crystal	space group	theory	result	expt.
lithium sodium carbonate	P-62m, hexagonal	r2SCAN	magnetization M 0.00 Bohr magnetons per atom	-
RaLaMn2O5	Pmc21	r2SCAN	magnetization M 0.00 Bohr magnetons per atom	-
Rb2MnV2O7	C2/m, monoclinic	r2SCAN+U	calculated energy gap 2.45 eV	-
niobium nitride	Fm-3m, cubic	r2SCAN	modulus of rigidity (G) 131.1 GPa; Young's modulus E 347 GPa	shear modulus = 165 GPa (Voigt average of elastic constants measured by neutron scattering), Young's modulus = 400 GPa (sound velocity)
PbBiO2F	P-1, triclinic	HSE06	calculated energy gap 3.16 eV	-
thallium magnesium chloride	Pnma, orthorhombic	HSE06	calculated smallest direct gap 5.30 eV	-
RaMn2ReO6	P1	r2SCAN	magnetization M 0.00 Bohr magnetons per atom	-
MnTcO3	R3c, rhombohedral	PBE+U	E_form -1.82 eV atom⁻¹	-